Computed values

| crystal | space group | case | measured | method | volume [Å³/atom] |
|---|---|---|---|---|---|
| iridium molybdenum oxide (IrMoO₅) | Amm2, #38 | under biaxial strain of -1.5% in the (001) plane | - | DFT-PBE | 13.0 |
| magnesium cadmium zinc sulfide (MgCd₃Zn₂S₆) | P3m1, #156 | - | - | PET-OMat-S+D3(BJ) (machine-learned potential) | 22.7 |
| A15 niobium-germanium | - | under biaxial strain of -1% in the (110) plane | unstrained Nb3Ge (Pm-3n): volume = 17.25 Å³/atom (diffraction) | PET-OMat-S (machine-learned potential) | 17.1 |
| tantalum nitride | P6₃/mmc, #194 | - | volume = 9.89 Å³/atom (diffraction) | PET-MAD-S 1.6 (machine-learned potential) | 10.7 |
| lead bismuth zirconium oxide (PbBi₂ZrO₆) | R3, #146 | R3 configuration, 80% heteroatomic pairs | - | DFT (LDA) | 15.1 |
| CdHfO3 | C2/m | - | - | DFT (r2SCAN) | 13.6 |
| zirconium thallium carbide MAX phase | - | - | - | DFT (r2SCAN) | 18.6 |
| Hf-Lu compound HfLu | P6̄m2, #187 | - | - | DFT-PBE | 25.2 |